Task: estimate the r²SCAN result for AlGa3O6 [R3] (on the lattice of Sc3AlO6).
Answer: calculated smallest valence-to-conduction band gap at the same k-point 2.817 eV
In experiments on Al0.5Ga1.5O3 (alloy, monoclinic beta, C2/m), the band gap is 5.15 eV (film, XPS energy loss onset).

Task: estimate the PBE0@PBE result for In2GaAlO6 [P-6m2] (+1.2% biaxial strain in the (0001) plane).
Answer: calculated smallest valence-to-conduction band gap at the same k-point 4.387 eV

Task: estimate the LDA+U result for orthorhombic Ba$_2$PbTi$_3$O$_9$ [Cmm2] (remark: doubtful: this method may have relaxed the cell to another structure than the given one).
Answer: calculated smallest valence-to-conduction band gap at the same k-point 2.230 eV

Task: estimate the LAK result for cubic Ba$_2$CaTeO$_6$ [Fm$\bar{3}$m] (at 3 GPa).
Answer: calculated smallest valence-to-conduction band gap at the same k-point 4.679 eV

Task: estimate the GGA-PBE result for B3Al2Sb5 [I-4m2] (remark: doubtful: the gap is so narrow that the bands may be crossed or inverted).
Answer: calculated smallest valence-to-conduction band gap at the same k-point 0.087 eV

Q: What does r2SCANh give for orthorhombic ordered Hf$_{0.75}$Ti$_{0.25}$O$_2$ [C222] (+2% biaxial strain in the (001) plane)?
A: The calculated smallest valence-to-conduction band gap at the same k-point is 4.346 eV.

Q: What does DFT-LDA give for zinc-blende SiGe [F-43m]?
A: The calculated smallest valence-to-conduction band gap at the same k-point is 1.710 eV.

Task: estimate the RPBE result for Ba3GeTe4 [Pm-3m].
Answer: calculated smallest valence-to-conduction band gap at the same k-point 0.956 eV

Q: What does GLLB-SC give for monoclinic Ge$_2$SiN$_4$ [Cc] (-1.2% biaxial strain in the (001) plane)?
A: The calculated smallest valence-to-conduction band gap at the same k-point is 4.528 eV.

Q: What does HSE06@PBE give for tetragonal ordered Zn$_2$Sn$_{0.5}$Si$_{0.5}$O$_4$ [I$\bar{4}$]?
A: The calculated smallest valence-to-conduction band gap at the same k-point is 3.639 eV.

Task: estimate the HSE06@PBE result for tetragonal Rb$_2$FBr [P4/mbm] (at 2 GPa).
Answer: calculated smallest valence-to-conduction band gap at the same k-point 5.114 eV

Q: What does DFT-LDA give for orthorhombic Al$_3$PAs$_2$ [Imm2]?
A: The calculated smallest valence-to-conduction band gap at the same k-point is 1.575 eV.

Task: estimate the GW (G0W0 from LDA) result for orthorhombic YNbO$_4$ [Cmmm].
Answer: calculated smallest valence-to-conduction band gap at the same k-point 3.884 eV
When YNbO4 (monoclinic fergusonite, C2/c) is measured, the band gap is 4.56 eV (powder, 300 K, diffuse reflectance).

Task: estimate the HSE06@PBE result for orthorhombic ZnGeN$_2$ (-1.5% biaxial strain in the (001) plane).
Answer: calculated smallest valence-to-conduction band gap at the same k-point 3.328 eV
Experiment gives unstrained ZnGeN2 (Pna21) a band gap of 3.2 eV (powder, diffuse reflectance at room temperature).

Task: estimate the GW (G0W0 from PBE) result for tetragonal AlBN$_2$ [P$\bar{4}$m2] (+2% biaxial strain in the (100) plane, other dimensions held).
Answer: calculated smallest valence-to-conduction band gap at the same k-point 4.337 eV

Task: estimate the GW (G0W0 from PBE) result for cubic TiGeO$_4$ [F$\bar{4}$3m].
Answer: calculated smallest valence-to-conduction band gap at the same k-point 6.946 eV